Crystal & Symmetry & Case & Theory & Volume [Å³ per atom] & observed \\
\hline
In$_2$N$_7$Sc$_5$ & C2/m & ordering with C2/m symmetry, 48% of pairs unlike & PBE & 11.9 & - \\
AsGa$_2$N & P3m1 & +1.2% (0001) biaxial strain & PBEsol & 16.9 & - \\
ordered Mg$_{0.375}$Zn$_{0.625}$Te & Pm & - & PBEsol & 29.9 & - \\
ordered Ge$_{1.5}$Si$_{1.5}$N$_4$ & Imm2 & - & PBEsol & 9.1 & - \\
AsIn$_3$P$_2$ & I$\bar{4}$m2 & - & PBE & 27.4 & - \\
ordered In$_{0.5}$Ga$_{1.5}$O$_3$ & Cm & -3% (010) biaxial strain & PET-OMat-S (machine-learned potential) & 11.4 & - \\
L12 trinickel silicide & - & - & PW91 & 10.8 & - \\
aluminum antimonide & F$\bar{4}$3m & under 4.5 GPa & r2SCAN & 27.4 & AlSb (F-43m) at ambient pressure: volume = 28.86 Å³/atom (diffraction) \\
AgCoNbRh & Pmmm & +3% (001) biaxial strain & PET-MAD-S 1.6 (machine-learned potential) & 14.7 & - \\
hafnium zirconium niobium oxide HfZr$_2$NbO$_8$ & P$\bar{4}$m2, #115 & - & PBEsol & 10.8 & - \\
Chevrel phase LuMo$_6$S$_8$ & - & - & LDA & 16.9 & - \\
AlGaB4N6 & Pm & -3% biaxial strain in the (001) plane & CHGNet 0.3.0 (machine-learned potential) & 7.2 & - \\
Ga$_2$MgSc$_2$ & P4/mbm & - & SCAN & 19.7 & volume = 20.07 Å³/atom (293 K, diffraction) \\
LuAgSe2 & P212121 & - & PET-OMat-S (machine-learned potential) & 24.2 & - \\
Ge$_6$SSe$_3$Te$_2$ & Pm & - & LDA & 22.5 & - \\
ordered Co$_2$Si$_{0.75}$Ge$_{0.25}$ & Pm & +1% (001) biaxial strain & MACE-MPA-0 (machine-learned potential) & 11.0 & - \\
MoRu$_2$ & P$\bar{3}$m1 & - & PBEsol & 14.3 & - \\
Co$_2$PdSi$_6$ & P$\bar{3}$m1 & - & PBE & 13.9 & - \\
BaPb$_6$Zr & P4/mmm & - & PBEsol & 28.9 & - \\
scandium niobate & Cmmm & -1.2% (010) biaxial strain & MACE-MPA-0 (machine-learned potential) & 12.1 & - \\
molybdenum mononitride & P6$_3$/mmc & +1.6% (0001) biaxial strain & PET-OMAD-S (machine-learned potential) & 10.0 & unstrained MoN (P63mc): volume = 10.01 Å³/atom (diffraction) \\
CoGeMnSi$_{11}$ & P2$_1$ & - & PBE & 15.1 & - \\
Mg3CdO4 & Cm & at 6 GPa & SevenNet-l3i5 (machine-learned potential) & 12.1 & - \\
D022-Ga$_3$Ti & - & - & r2SCAN & 15.5 & volume = 15.75 Å³/atom (diffraction) \\
Ag$_5$Eu & P6/mmm & +0.5% (0001) biaxial strain & PBE & 21.9 & unstrained Ag5Eu (P6/mmm): volume = 21.17 Å³/atom (diffraction) \\
ordered Zr$_{0.5}$Ti$_{0.5}$O$_2$ & P$\bar{4}$m2 & under 8 GPa & revTPSS & 10.2 & - \\
GaIn7N8 & Pmm2 & - & SevenNet-0 (machine-learned potential) & 15.6 & - \\
SbVSe4 & P-6m2 & - & PBE+D3(BJ) & 22.3 & - \\
CuNi$_4$Sn$_5$ & P4/m & - & r2SCAN & 16.5 & - \\
AgAuSn$_2$ & Imm2 & - & LDA & 21.7 & - \\
ordered W$_{0.5}$Mo$_{0.5}$N & Imm2 & +1.2% axial strain in the [010] direction & PBE & 10.3 & - \\
LaPt$_5$ & P6/mmm & -1.6% axial strain in the [1$\bar{1}$00] direction & optB88-vdW & 19.1 & unstrained LaPt5 (P6/mmm): volume = 18.42 Å³/atom (diffraction) \\